We ran SevenNet-l3i5 (machine-learned potential) on Co in Fm-3m, No. 225 and found that its longitudinal speed of sound in a polycrystal is 4.528 km/s, its transverse speed of sound in a polycrystal is 2.654 km/s and its elastic Debye temperature is 394.6 K. In experiments on it, the Debye temperature is 410 K (cubic). In experiments on Co (hcp, P63/mmc), the longitudinal speed of sound is 5798 m/s (polycrystal) and the transverse speed of sound is 3037 m/s (polycrystal).

When CCd3Ga in Pm-3m, No. 221 is calculated with PET-OMat-S (machine-learned potential), the longitudinal speed of sound in a polycrystal is 3.152 km/s, the transverse speed of sound in a polycrystal is 1.245 km/s and the elastic Debye temperature is 153.7 K.

We ran PET-MAD-S 1.6 (machine-learned potential) on InPtSn in F-43m, No. 216 and found that its longitudinal speed of sound in a polycrystal is 3.389 km/s, its transverse speed of sound in a polycrystal is 1.635 km/s and its elastic Debye temperature is 195.0 K.

We ran EAM (force field) on L12 Au3Cu and found that its longitudinal speed of sound in a polycrystal is 3.466 km/s, its transverse speed of sound in a polycrystal is 1.478 km/s and its elastic Debye temperature is 198.6 K.

When ordered ZnSe0.25S0.75 in P-43m, No. 215 is calculated with PET-OMat-S (machine-learned potential), the longitudinal speed of sound in a polycrystal is 5.024 km/s, the transverse speed of sound in a polycrystal is 2.741 km/s and the elastic Debye temperature is 329.8 K.

We ran SevenNet-0 (machine-learned potential) on Eu3GaO in Pm-3m and found that its longitudinal speed of sound in a polycrystal is 3.597 km/s, its transverse speed of sound in a polycrystal is 1.904 km/s and its elastic Debye temperature is 218.3 K.

When Br6Cs2CuPb in Fm-3m, No. 225 is calculated with PET-OMat-S (machine-learned potential), the longitudinal speed of sound in a polycrystal is 2.631 km/s, the transverse speed of sound in a polycrystal is 1.222 km/s and the elastic Debye temperature is 125.5 K.

When PdSi in P2_13, No. 198 is calculated with MACE-MPA-0 (machine-learned potential), the longitudinal speed of sound in a polycrystal is 4.313 km/s, the transverse speed of sound in a polycrystal is 1.718 km/s and the elastic Debye temperature is 239.5 K.

We ran PBEsol on rocksalt CdO (on the lattice of CaO) and found that its longitudinal speed of sound in a polycrystal is 4.711 km/s, its transverse speed of sound in a polycrystal is 2.320 km/s and its elastic Debye temperature is 325.3 K. Experiment gives unstrained CdO (Fm-3m) a Debye temperature of 450 K.

When Cs2TaCl6 in Fm-3m is calculated with SevenNet-l3i5 (machine-learned potential), the longitudinal speed of sound in a polycrystal is 1.886 km/s, the transverse speed of sound in a polycrystal is 0.895 km/s and the elastic Debye temperature is 92.80 K.

When Ba2O7Ta2 in Fd-3m, No. 227 is calculated with PBE, the longitudinal speed of sound in a polycrystal is 5.989 km/s, the transverse speed of sound in a polycrystal is 3.419 km/s and the elastic Debye temperature is 458.6 K.

We ran PET-OMAD-S (machine-learned potential) on LiAg7 in Fm-3m and found that its longitudinal speed of sound in a polycrystal is 3.930 km/s, its transverse speed of sound in a polycrystal is 1.940 km/s and its elastic Debye temperature is 255.6 K.

When MgO6SrTi2 in Fm-3m, No. 225 is calculated with MACE-MPA-0 (machine-learned potential), the longitudinal speed of sound in a polycrystal is 8.505 km/s, the transverse speed of sound in a polycrystal is 4.741 km/s and the elastic Debye temperature is 689.8 K.

When diamond-cubic Ge in Fd-3m, No. 227 is calculated with PBEsol, the longitudinal speed of sound in a polycrystal is 5.052 km/s, the transverse speed of sound in a polycrystal is 3.002 km/s and the elastic Debye temperature is 345.9 K. In experiments on it, the longitudinal speed of sound is 5.41 km/s, the transverse speed of sound is 3.1 km/s (293 K) and the Debye temperature is 374 K (compiled low-temperature limit).

We ran PET-OMat-S (machine-learned potential) on Zr in Fm-3m and found that its longitudinal speed of sound in a polycrystal is 4.274 km/s, its transverse speed of sound in a polycrystal is 2.039 km/s and its elastic Debye temperature is 239.4 K. In experiments on Zr (P63/mmc), the transverse speed of sound is 2.25 km/s (polycrystal, 293 K) and the Debye temperature is 290 K (calorimetric, low-temperature limit). In experiments on Zr (hexagonal, P63/mmc), the longitudinal speed of sound is 4650 m/s (298 K).

We ran PBEsol on NY in Fm-3m, No. 225 (on the lattice of ScN) and found that its longitudinal speed of sound in a polycrystal is 9.450 km/s, its transverse speed of sound in a polycrystal is 5.022 km/s and its elastic Debye temperature is 747.1 K.